[HSE06] Si5Ge7 in C2, #5: computed smallest direct gap = 1.498 eV
[WC] AlGa2N3 in P-3m1, #164, on the lattice of Sc2AlN3: computed smallest direct gap = 1.429 eV [experimental value: AlGa2N3 (alloy, P63mc): band gap 4.09 eV (film, photoluminescence peak)]
[LDA] SiGe in Imm2: computed smallest direct gap = 0.299 eV
[B3LYP] rock-salt PbTe in Fm-3m, #225: computed smallest direct gap = 1.518 eV [experimental value: smallest direct gap 0.32 eV (rocksalt, 300 K)]